Simulation summary

Compound	Symmetry	System	Functional	Remark	Result	experiment
cubic Laves phase CaPt2	-	-	PBEsol	-	B0 153 GPa	-
tetragonal calcium titanium trioxide perovskite	-	(001)-plane biaxial strain: +2.4%, cell clamped out of plane	r²SCAN	-	theoretical direct gap Eg,dir 2.559 eV	unstrained CaTiO3 (orthorhombic perovskite, Pnma): smallest direct gap 3.5 eV (Gamma-Gamma, approximate)
tungsten vanadium carbide (WVC2)	Pmm2, #25	(100)-plane biaxial strain: -2.25%, cell clamped out of plane	PBE	-	average nearest-neighbor distance ⟨dNN⟩ 2.125 Å; shortest W–neighbor distance in the first coordination shell 2.153 Å; distance from tungsten to the furthest atom in its first coordination sphere 2.158 Å	-
lithium metaplumbate	Cmc2_1, #36	-	PBEsol	-	formation enthalpy -1.46 eV per atom	-
ordered Zr0.5Hf0.5N	P4/mmm, #123	-	PET-MAD-S 1.6 (machine-learned potential)	-	atomic volume 11.9 Å³/atom	-
GaVCSn	P3m1, #156	-	revPBE	-	net spin moment 0.10 Bohr magnetons per atom	-
B20 ruthenium monosilicide	-	-	LDA	-	atomic volume 12.8 Å³/atom	-
Ti2SiGe	C2/m	+1.8% shear strain between [001] and [010]	LDA	-	mean density of states in a window of roughly ±0.2 eV centred on EF 0.572 states/eV per atom; average vF 3.800 10⁵ m/s; E_strained − E_unstrained 0.633 meV atom⁻¹; σ_shear 0.849 GPa	-
lanthanum titanium nickel oxide (La2TiNiO6)	P4/mmm, #123	-	CHGNet 0.3.0 (machine-learned potential)	-	softest optical mode frequency at q = 0 (negative if unstable) -27.56 cm⁻¹	-
Sb2S3	-	sheet, +0.5% biaxial strain in its plane	LDA	-	theoretical direct gap Eg,dir 0.947 eV	-
KSF	Fm-3m, #225	biaxial ε∥ = -0.5%, (111) plane	LDA	-	softest optical mode frequency at q = 0 (negative if unstable) 80.74 cm⁻¹; average ε∞ 2.027; long-wavelength index of refraction (isotropic average) 1.424; birefringence Δn (ne − no) 0.000	unstrained K2SiF6 (hieratite, cubic, Fm-3m): refractive index 1.347 (at 589 nm)
ordered InP0.5Sb0.5	P3m1, #156	-	PBE	doubtful	Hill-averaged shear modulus GH 21.75 GPa; modulus of elasticity (Hill average) 56.14 GPa; C11 74.20 GPa; C12 33.70 GPa; C13 23.35 GPa; C33 93.67 GPa	-
Hf2GeSiO8	I-4, #82	-	PBEsol	-	average electron effective mass 1.20 mₑ	-
intermetallic LaAu	Cmcm, #63	biaxial ε∥ = -1%, (001) plane	r²SCAN	without LO-TO splitting	highest Γ-point phonon frequency 124 cm⁻¹	-
lanthanum yttriate	P3m1, #156	biaxial ε∥ = +2.25%, (10-10) plane	GW (G0W0@PBE)	-	theoretical direct gap Eg,dir 6.077 eV	-
3R-silver indium oxide	-	-	PBE	-	atomic volume 15.4 Å³/atom	volume 14.63 Å³/atom (diffraction)
In6P5Sb	Cm	+0.5% uniaxial strain along [100]	PET-OMAD-S (machine-learned potential)	-	E_strained − E_unstrained 0.105 meV atom⁻¹; σ (uniaxial, tension positive) 0.260 GPa	-
cuprite red copper oxide	-	biaxial ε∥ = +0.75%, (001) plane	PBEsol	-	theoretical band-gap energy 0.51 eV	unstrained Cu2O (Pn-3m): band gap 2.2 eV (direct)
InBTeF4	F-43m, #216	with the lattice vectors of InBSeF4	PBE	-	theoretical band-gap energy 0.00 eV	-
indium gallium aluminum arsenide (In4GaAlAs6)	P3m1, #156	-	LDA	without LO-TO splitting	highest Γ-point phonon frequency 357 cm⁻¹	-
copper aluminum gallium oxide (Cu2AlGaO4)	P312, #149	-	PBEsol	doubtful	direction-averaged hole mass mh (harmonic mean) 3.889 mₑ	-
yttrium sesquioxide	R-3c, #167	(11-20)-plane biaxial strain: -2.4%, cell clamped out of plane	PBE0@PBE	-	theoretical direct gap Eg,dir 7.067 eV	unstrained Y2O3 (Ia-3): band gap 5.6 eV (approximate)
tungsten aluminum carbide (W3AlC2)	P6_3/mmc, #194	-	LDA	doubtful: it includes the strain energy of another functional's geometry	formation enthalpy 0.06 eV per atom	-
strontium hafnium titanium oxide (Sr2HfTiO6)	Pmm2, #25	-	PBEsol	-	length of lattice vector a 4.011 Å; lattice parameter b 7.933 Å; c 4.058 Å; volumetric mass density 6.400 g/cm3; average nearest-neighbor distance ⟨dNN⟩ 2.087 Å	-